First-principles data

## Pd2CuAs (space group Fm-3m)
DFT-PBEsol results
volume per atom: 14.0 Å³/atom

## Au1 Cs1 Mg1 Te2 (space group Cmme)
DFT-PBEsol results
volume per atom: 34.4 Å³/atom

## Al2 Ru1 Ti1 (space group F$\bar{4}$3m), pressurized to 4 GPa
DFT-HSE06 results
volume per atom: 13.8 Å³/atom

## Ca4RuIrRh2N4 (space group Fmmm)
HSE03+SOC results
volume per atom: 16.0 Å³/atom

## HfNbRuZn (space group I4/mmm)
DFT (LDA) results
volume per atom: 15.9 Å³/atom

## L21 NbFe$_2$Al
OFR2 results
volume per atom: 12.5 Å³/atom

## Br1 Cl1 Sb2 Se2 (space group Pm)
rVV10 results
volume per atom: 29.7 Å³/atom

## Cr1 Ni1 O3 (space group R$\bar{3}$)
DFT-HSE06 results
volume per atom: 9.5 Å³/atom

## MgMoTeO6 (space group P312)
mBEEF results
volume per atom: 11.9 Å³/atom
experiment: MgMoTeO6 (P21212): volume 13.12 Å³/atom (296 K, diffraction)

## Cl5 F1 Pb2 (space group I4mm)
DFT-HSE06 results
volume per atom: 35.3 Å³/atom

## Cu2 Mg1 Sc1 (space group Fm$\bar{3}$m), (111) in-plane biaxial strain of +2%
OFR2 results
volume per atom: 16.1 Å³/atom

## Al2 Bi1 Sb1 (space group I$\bar{4}$2d)
mBEEF results
volume per atom: 30.7 Å³/atom